Within PBE with independent particles and HSE06's gap, at 589 nm, BaSbSe₂I (#63) (gap: HSE06, wavelength: 589, thickness: 500) is found to have an index of refraction at 589 nm of 3.24 and a birefringence (λ = 589 nm) of 1.381.
lithium magnesium nitride (#166) (gap: HSE06, wavelength: 589, thickness: 500) was studied in r2SCAN with independent particles and HSE06's gap, at 589 nm, where its index of refraction at 589 nm equals 2.22 and its birefringence (λ = 589 nm) equals 0.123.
Sr₃AsP (#148) (gap: own, wavelength: 589, thickness: 500) was studied in r2SCAN with independent particles and optB88-vdW's gap, at 589 nm, where its index of refraction at 589 nm equals 3.55 and its birefringence (λ = 589 nm) equals 0.046.
Measurements on Bi2Te3 (R-3m) find a refractive index of 9.2 (single crystal, at 11000 nm, 118 K, infrared). rhombohedral bismuth(III) telluride (#166) (gap: own, wavelength: 589, thickness: 500) was studied in r2SCAN+D3 with independent particles and r2SCAN+D3's gap, at 589 nm, where its index of refraction at 589 nm equals 6.54 and its birefringence (λ = 589 nm) equals 1.153.
ScAcO₃ (#167) was studied in r2SCAN with independent particles and HSE06's gap, at 589 nm, where its index of refraction at 589 nm equals 2.08.